{"formula": "orthorhombic Cs1 Hg1 Se3 Y1", "sg": "Cmcm", "case": "geometry optimized at the r²SCAN+rVV10 level", "experimental value": "optical gap = 2.54 eV (orthorhombic, single crystal, (001) face)", "xc": "evGW0", "computed least direct gap [eV]": 2.97}
{"formula": "KH3Se2O6", "sg": "Pbcn", "case": "on the r2SCAN+rVV10 structure", "experimental value": "optical gap = 4.9 eV (single crystal, 298 K, approximate value, optical absorption edge)", "xc": "G0W0 from r2SCAN, plus r2SCAN's shift by spin-orbit coupling", "computed least direct gap [eV]": 7.62}
{"formula": "triclinic barium zinc pyrophosphate", "sg": "P-1", "xc": "HSEsol", "computed least direct gap [eV]": 6.55}
{"formula": "tetragonal Cs5 P5 Se12", "sg": "P-4", "case": "geometry optimized at the r²SCAN+rVV10 level", "experimental value": "optical gap = 2.17 eV (approximate, absorption edge)", "xc": "PBE0", "computed least direct gap [eV]": 3.08}
{"formula": "orthorhombic Ag1 Cd2 Ga1 S4", "sg": "Pmn21", "case": "geometry optimized with r2SCAN", "experimental value": "band gap = 2.15 eV (300 K)", "xc": "LC-ωPBE", "computed least direct gap [eV]": 7.10}
{"formula": "cubic sodium telluride", "sg": "Fm-3m", "case": "geometry optimized at the r²SCAN+rVV10 level", "xc": "G0W0 from r2SCAN, plus r2SCAN's shift by spin-orbit coupling", "computed least direct gap [eV]": 3.78}
{"formula": "Bi2O2Se", "sg": "I4/mmm", "xc": "HSEsol", "computed least direct gap [eV]": 2.26}
{"formula": "zinc-blende CdTe", "sg": "F-43m", "experimental value": "band gap = 1.44 eV", "xc": "HSE06, corrected for spin-orbit coupling", "computed least direct gap [eV]": 1.19}